Simulation summary

Compound & Space group & System & observed & Method & Remark & Result \\
\hline
trigonal NiTe$_2$(0001) deposited on rhombohedral KLaS$_2$(0001) & - & - & - & r2SCAN+rVV10 & this method failed a lab check: work of separation & work of separation 0.22 J/m² \\
CoSi$_2$(110) contact to Si(110) with tin substituted for silicon at the interface & - & sheet concentration of 1.59×10¹⁴ atoms/cm² & - & r2SCAN & the contact is strongly strained; an idealized interface; this method failed its lab check & segregation energy (from the interior of Si) -0.16 eV; segregation energy (from the interior of CoSi2) -1.08 eV; partition energy (inside CoSi2 less inside Si) 0.92 eV \\
interface between Ru$_2$Si and Si(111), with S segregation & - & - & - & r2SCAN with HSE06 band edges & this method failed its lab check & electron barrier 0.47 eV; hole barrier 0.65 eV \\
Cu(111)/LaAlO$_3$(11$\bar{2}$0) (rhombohedral perovskite type) interface & - & - & - & r2SCAN+rVV10 with HSE06 band edges & - & electron barrier 1.71 eV \\
Zn$_{0.9375}$Cd$_{0.0625}$S$_{0.1875}$Se$_{0.8125}$/Zn$_{0.4375}$Cd$_{0.1875}$Mg$_{0.375}$S$_{0.625}$Se$_{0.375}$ heterostructure (substrate: GaAs(001)) & - & - & - & HSE06 with spin–orbit coupling & - & electron barrier from the first layer into the second 0.024 eV; hole barrier from the first layer into the second 0.572 eV; calculated first layer's gap 2.344 eV; calculated second layer's gap 2.940 eV \\
tetragonal AlInP$_2$ & P$\bar{4}$m2 & - & In0.5Al0.5P (zincblende random alloy, F-43m): smallest direct gap = 2.6 eV (film, low-temperature optical absorption) & HSE06 & - & calculated band gap with spin-orbit coupling 2.19 eV \\
cubic NiAl(111) deposited on orthorhombic AgCuS(100) & - & - & - & r2SCAN+rVV10 & this method failed a lab check: work of separation & work of separation 2.09 J/m² \\
film of BaNi on a-Al$_2$O$_3$ & - & - & - & r2SCAN & a learned potential made the glass & work function of the parted electrode 2.288 eV; unrelaxed work of separation 1.980 J/m² \\
Be incorporated on Al or In sites at the In$_{0.5}$Al$_{0.5}$As/InP(001) heterojunction interface & - & sheet concentration of 1.43×10¹⁴ atoms/cm² & - & r2SCAN & - & energy relative to the main interface site (in place of In, in the interior of InP) 0.12 eV; energy relative to the main interface site (in place of In, in the seventh atomic layer of InP) 0.11 eV; energy relative to the main interface site (in place of In, in the third atomic layer of InP) 0.06 eV; energy relative to the main interface site (in place of In, in the first atomic layer of InP) 0.02 eV; energy relative to the main interface site (in place of Al, in the second atomic layer of In0.5Al0.5As) 0.00 eV; energy relative to the main interface site (in place of In, in the interior of In0.5Al0.5As) 0.12 eV \\
orthorhombic GdScO$_3$(110) on a hexagonal WSe$_2$(0001) substrate & - & - & - & r2SCAN+rVV10 with HSE06 band edges & 4f levels left out & valence offset (film less substrate) -1.17 eV; conduction offset (film less substrate) 3.69 eV \\
TiRu on GaAs(110) & - & - & - & r2SCAN with HSE06 band edges & this method failed its lab check & electron barrier 0.40 eV; hole barrier 0.82 eV \\
vertical PtTe$_2$/PtTeSe heterostructure of monolayers & - & - & - & r2SCAN+rVV10 with HSE06 band edges & unreliable, as it has next to no gap & electron barrier from the lower sheet into the upper 0.317 eV \\